Calculated properties

- Cu2 Ge1 S1 Se1 Te2 Zn1 [Cm]: hybrid DFT (HSE06) formation energy -0.38 eV per atom
- Hg3 S2 Te1 [C2], keeping the Cd3TeS2 lattice: DD-r2SCANH calculated smallest valence-to-conduction band gap at the same k-point 1.480 eV
- MgGaAlSeSTe2 [P1], +1% biaxial strain in the (010) plane: GW (G0W0 from r2SCAN) calculated smallest valence-to-conduction band gap at the same k-point 3.291 eV
- Au2CuSiTe4 [I-4]: optB88-vdW cell volume per atom 29.7 Å3/atom
- Mg1 Pb1 Se3 Sn1 [P3m1]: PET-MAD-S 1.6 (machine-learned potential) cell volume per atom 25.8 Å3/atom
- In1 Pd1 Pt1 Sc1 [F-43m], -2.4% equibiaxial strain in (111): MACE-MPA-0 (machine-learned potential) cell volume per atom 17.4 Å3/atom
- Cu1 Ga2 La1 [R-3m], keeping the LaAuGa2 lattice: DFT (r2SCAN) mean NN distance 2.761 Å, average Cu-site bond length (6 nearest neighbors) 2.607 Å
- Cu1 P2 Ti1 [P4/nmm], keeping the CuZrP2 lattice: DFT (r2SCAN) (remark: doubtful: the average over energy may be far from the value at the Fermi level itself, and can even change the other way) density of states within about 0.2 eV of the Fermi energy 0.379 states/eV per atom
- NaLaHgBr6 [P312], at 1 GPa: hybrid DFT (HSE06) calculated bandgap 3.18 eV
- Al1 In1 N4 Sc2 [P3m1]: DFT (PBEsol) εs 12.6
- Ba1 In2 Mg2 Sc1 [P-3m1]: DFT (r2SCAN) room-temperature resistivity 53.3 μΩ·cm
- Au1 Nb1 Ta1 Ti1 [P4mm]: DFT (PBEsol) bulk modulus B0 177 GPa
- Hg3CdSe4 [R3m]: PET-OMat-S (machine-learned potential) frequency of the lowest Γ-point optical mode (negative values denote imaginary frequencies) 20.32 cm⁻¹
- Ag2 Si1 Te4 Zn1 [I-4]: r2SCAN+rVV10 cell volume per atom 29.3 Å3/atom
- ZnCd2Se3 [P3m1], -1% uniaxial strain along [0001]: PET-OMAD-S (machine-learned potential) (remark: without LO-TO splitting) highest Γ-point phonon frequency 229 cm⁻¹
- CuAl2-type Ta2Ni [I4/mcm]: EAM (force field) cell volume per atom 15.4 Å3/atom; vs experiment: volume = 15.55 Å³/atom (diffraction)